Simulation summary

crystal; symmetry; measured; theory; elastic shear modulus [GPa]; tensile modulus [GPa]
Cu₃CaO₄; Pm3̄n; -; r2SCAN+U; 70; 184
TmSb; Fm3̄m; -; DFT-r2SCAN; 44; 108
Sr2FeWO6; P21/c; -; r2SCAN+U; 52; 140
ScGe₃; Cmcm; -; DFT-PBEsol; 60; 146
Sr2BeO3; Cmce; -; DFT-r2SCAN; 56; 144
Ruddlesden-Popper SnBa₂O₄; I4/mmm; -; DFT-r2SCAN; 56; 143
NbMg₂N₃; P2₁/c; -; DFT-r2SCAN; 133; 315
AcMgGa2; Pnma; -; DFT-r2SCAN; 40; 97
CuIn31Sn16Se16; P2; -; r2SCAN+rVV10; 17; 45
Ba₂GeSe; Cmcm; -; r2SCAN+rVV10; 20; 50
Ga₂BaSiS₆; P1; -; DFT-r2SCAN; 20; 51
CdCa₂SrO₄; Cmmm; -; r2SCAN+rVV10; 63; 162
Ca₂Sb₂S₅; P2₁/c; -; r2SCAN+rVV10; 22; 54
CuGdO₂; R3̄m; -; r2SCAN+U+rVV10; 31; 86
NaCu3Ru4O12; Im-3; -; DFT-r2SCAN; 105; 273
312 MAX phase Ti₃GeC₂; -; shear modulus 141 GPa (speed of sound), Young's modulus 321 GPa (300 K, resonant ultrasound spectroscopy); DFT-r2SCAN; 137; 331